First-principles data

compound, space group, system, observed, functional, remark, result
2H-niobium disulphide, -, +2.4% equibiaxial strain in (0001), -, GW (G₀W₀@PBE), -, density of states within about 0.2 eV of the Fermi level 0.961 states/eV per atom
CuPt2W, P4/mmm, -, -, RPA@r²SCAN, doubtful: it includes the strain energy of another functional's geometry, energy of formation -0.27 eV per atom
PtZrBa2O6, Fm-3m, -, -, PET-OMAD-S (machine-learned potential), -, volume 13.6 Å³ per atom
Be5MgS2Te4, P3m1, -1.5% [0001] uniaxial strain, -, PBEsol, without LO-TO splitting, top optical phonon 617 cm⁻¹
In4P2AsSb, P3m1, at 2 GPa, -, r²SCAN, -, change in volume -3.212 %
AlGa3PAs3, R3m, -1.2% equibiaxial strain in (11-20), -, HSE06, without LO-TO splitting, top optical phonon 396 cm⁻¹
CdZn3Te2S2, Amm2, -, -, Stillinger-Weber (force field), -, volume 25.3 Å³ per atom
In2Sb2S3Se3, R3m, -2% equibiaxial strain in (0001), -, r²SCAN+D3(BJ), -, volume 24.3 Å³ per atom
Cs2ZrCl6, P-3m1, +1% uniaxial strain along [1-100], unstrained Cs2ZrCl6 (Fm-3m): volume 31.31 Å³/atom (diffraction), PBEsol, -, volume 30.3 Å³ per atom
Ti2Ag, I4/mmm, +1% uniaxial strain along [100], -, MACE-MPA-0 (machine-learned potential), -, volume 17.3 Å³ per atom
wurtz-stannite CdCu2SiSe4, -, [100]–[001] shear strain: +6.75%, -, PET-OMat-S (machine-learned potential), without LO-TO splitting, top optical phonon 394 cm⁻¹
ZnAuSc2, P4/mmm, -, -, PBEsol, -, bulk modulus 102 GPa
Zn2Au3Ta, P4/mmm, -, -, HSE06, -, energy of formation -0.18 eV per atom
Bi2SnAu3, Fmmm, -, -, PBEsol, -, density of states within about 0.4 eV of the Fermi level 0.445 states/eV per atom; highest zone-centre vibration of the computed cell 133.9 cm⁻¹
Al2Ga3N4P, R3m, -, -, SevenNet-l3i5 (machine-learned potential), -, lowest optical phonon at the zone centre (negative if imaginary) 48.24 cm⁻¹
ZnRh2Ti, P4/mmm, -, -, r²SCAN+rVV10, -, volume 13.9 Å³ per atom
BaP2O6, P-31m, -, -, PET-MAD-S 1.6 (machine-learned potential), -, lowest optical phonon at the zone centre (negative if imaginary) 134.8 cm⁻¹
CsCl-type ZnSc, -, -, -, HSE06, -, density of states within about 0.2 eV of the Fermi level 0.585 states/eV per atom
HfBi2MgO6, R3, [11-20]–[0001] shear strain: +3%, -, HSE06, -, lowest optical phonon at the zone centre (negative if imaginary) 67.83 cm⁻¹
InAg5Ge, P4/mmm, -, -, mBEEF, -, density of states within about 0.2 eV of the Fermi level 0.342 states/eV per atom
La2Au, R-3m, -, -, PBEsol, -, lowest optical phonon at the zone centre (negative if imaginary) 68.12 cm⁻¹
Ga2PAs, P3m1, -1% equibiaxial strain in (0001), -, r²SCAN, -, "energy relative to the unstrained cell 2.845 meV/atom; mean in-plane stress, positive in tension -2.005 GPa"
LaLi3Sb2, P-3m1, -, -, optB88-vdW, -, computed smallest direct gap 0.692 eV
ThLi2K2O4, C2/m, -, -, PBEsol, -, mean electron mass 0.56 electron masses